{"compound": "GaZnInO4 (gallium zinc indium oxide)", "space_group": "R3m", "system": "P dopant on an O site (P_O) (next to 1 Ga and 3 In), 1/16 substitution", "method": "r²SCAN+D3(BJ)", "net spin moment of the cell [μB]": 1, "largest spin moment on one atom [μB]": 0.276}
{"compound": "GaAl2As2P", "space_group": "Cm", "system": "(010) slab, t_film = 8.0 Å", "method": "HSE06@PBE", "ionization potential [eV]": 5.78}
{"compound": "zinc-blende Si0.5Ge0.5", "system": "(110) slab, H-terminated 9.9 Å slab", "method": "optB86b-vdW", "electron affinity [eV]": 3.56}
{"compound": "LaCuOTe", "space_group": "P4/nmm", "system": "(100) slab, t_film = 8.3 Å", "method": "GGA-PBEsol", "mean distance to the nearest neighbour [Å]": 2.392, "distance between the film's outermost nuclei [Å]": 6.515, "shortest distance between two atoms [Å]": 2.210}
{"compound": "AsNbO4", "space_group": "Pna2_1", "method": "SevenNet-0 (machine-learned potential)", "energy of formation [eV per atom]": -1.98}
{"compound": "TiS (titanium sulfide)", "system": "(11-20) thin film, t ≈ 11 Å, outermost S atoms replaced with Te", "method": "AM05", "density of states within about 0.2 eV of the Fermi level [states/eV per atom]": 0.760, "spin polarisation near the Fermi level [%]": 13.18, "largest spin moment on one atom [μB]": 0.454}
{"compound": "TiNbO4 (titanium niobium oxide)", "space_group": "Cmmm", "system": "(010) slab, t_film = 3.4 Å", "method": "GGA-PBE", "mean distance to the nearest neighbour [Å]": 1.954, "distance between the film's outermost nuclei [Å]": 2.550, "shortest distance between two atoms [Å]": 1.945}
{"compound": "wurtzite GaN", "space_group": "P6_3mc", "system": "(10-10) slab, t_film = 8.3 Å", "experimental value": "electron affinity 4.06 eV ((10-10) face, scanning tunnelling spectroscopy in vacuum)", "method": "GGA-PBE", "electron affinity [eV]": 4.01}
{"compound": "Co3Si (cobalt silicide)", "space_group": "P6_3/mmc", "system": "(0001) slab, t_film = 5.9 Å", "method": "optB88-vdW", "work function [eV]": 5.18}
{"compound": "Be2ZnF6 (beryllium zinc fluoride)", "space_group": "C222", "method": "SevenNet-l3i5+D3(BJ) (machine-learned potential)", "highest zone-centre vibration of the computed cell [cm⁻¹]": 846.6}
{"compound": "Si6CGe5", "space_group": "P3m1", "system": "neutral Ge-site vacancy (V_Ge) (site 1 of 5), calculated in a cell of 36 atoms", "method": "revTPSS", "density of states within about 0.4 eV of the Fermi level [states/eV per atom]": 0.214}
{"compound": "CaAgAs", "space_group": "P31m", "system": "neutral Ca vacancy, 27-atom cell, from the pure elements", "method": "PET-OMat-S (machine-learned potential)", "defect formation energy [eV]": 3.28}
{"compound": "intermetallic TiNbRu2", "space_group": "P4/mmm", "method": "GGA-PBEsol", "energy of formation [eV per atom]": -0.48}
{"compound": "chalcopyrite LiInSe2", "method": "DFT-LDA", "remark": "doubtful: it includes the strain energy of another functional's geometry", "energy of formation [eV per atom]": -0.84}
{"compound": "SrSi (strontium silicide)", "space_group": "Cmcm", "system": "(100) slab, t_film = 4.7 Å", "method": "PBE+D4", "work function [eV]": 2.73}
{"compound": "α-Nb2C", "space_group": "Pnma", "system": "neutral Nb-site vacancy (V_Nb) (site 1 of 2), calculated in a cell of 24 atoms", "method": "GGA-PBE", "density of states within about 0.4 eV of the Fermi level [states/eV per atom]": 0.560}
{"compound": "intermetallic LiAg2Ga", "space_group": "Fm-3m", "method": "GGA-PBE", "density of states within about 0.2 eV of the Fermi level [states/eV per atom]": 0.263, "mean Fermi velocity [10⁵ m/s]": 12.46}
{"compound": "YScO3", "space_group": "P21/m", "system": "(010) surface, 5.6 Å film", "method": "WC", "surface energy [J/m²]": 1.47}
{"compound": "rutile (TiO2)", "system": "(110) slab, t_film = 12.9 Å", "experimental value": "ionisation energy 7.67 eV (single crystal, (110) face, UPS work function plus XPS valence-band edge)", "method": "GGA-PBEsol", "ionization potential [eV]": 7.38}
{"compound": "Ag2MgC2O6", "space_group": "P-1", "method": "HSE06@PBE", "calculated band gap [eV]": 3.20}
{"compound": "InAlO3 (indium aluminum oxide)", "space_group": "Cm", "method": "HSE", "calculated band gap [eV]": 3.66}
{"compound": "CaZrBi2", "space_group": "R-3m", "method": "GGA-PBE", "energy of formation [eV per atom]": -0.56}
{"compound": "RuPt", "space_group": "P-6m2", "system": "(11-20) surface, 8.2 Å film", "method": "vdW-DF-cx", "calculated band gap [eV]": 0.00}
{"compound": "AlGaO3 (aluminum gallium oxide)", "space_group": "R3c", "system": "(11-20) slab, t_film = 4.9 Å", "method": "WC", "ionization potential [eV]": 6.86}
{"compound": "BaSrHf2O6", "space_group": "I-42m", "method": "GGA-PBEsol", "lattice constant a [Å]": 5.790, "lattice constant c [Å]": 8.296, "density [g/cm³]": 8.095, "mean distance to the nearest neighbour [Å]": 2.199, "shortest distance between two atoms [Å]": 2.073}
{"compound": "MnAu2", "space_group": "I4/mmm", "experimental value": "saturation moment per atom 1.16 μB (tetragonal, in a saturating field, field-induced ferromagnetic state, extrapolated to infinite field and 0 K, magnetization)", "method": "GGA-PBE", "net moment [μB per atom]": 1.32}
{"compound": "zinc-blende ZnSe", "space_group": "F-43m", "system": "(110) slab, t_film = 12.0 Å", "experimental value": "bulk ZnSe (F-43m): band gap 2.8 eV (0 K)", "method": "TPSS", "calculated smallest direct gap [eV]": 1.932}
{"compound": "Sn2Si4C5Ge", "space_group": "P3m1", "system": "neutral Si vacancy (site 1 of 4), 36-atom cell", "method": "DFT-LDA", "density of states within about 0.4 eV of the Fermi level [states/eV per atom]": 0.060}
{"compound": "CuPt-ordered In0.5Ga0.5Sb", "space_group": "R3m", "system": "(11-20) slab, t_film = 6.6 Å", "method": "GGA-PBE", "remark": "doubtful: it includes the strain energy of another functional's geometry", "surface energy [J/m²]": 0.37}
{"compound": "intermetallic Be3Ni", "space_group": "I4/mmm", "system": "neutral Ni-site vacancy (V_Ni), calculated in a cell of 36 atoms", "method": "GGA-PBEsol", "mean outward shift of the defect site's first shell of neighbours [Å]": -0.014, "largest shift of a host atom [Å]": 0.253}
{"compound": "Ge2Si", "space_group": "I-4m2", "system": "Sb dopant on a Ge site (Sb_Ge) (next to 4 Ge), 1/20 substitution", "method": "PET-OMAD-S (machine-learned potential)", "substitution energy [eV]": 0.73}
{"compound": "ordered W0.5Mo0.5Te2", "space_group": "Pmn2_1", "system": "free-standing 2D crystal, 2 monolayers", "method": "PBE+D3(BJ)", "density of states within about 0.2 eV of the Fermi level [states/eV per atom]": 0.240}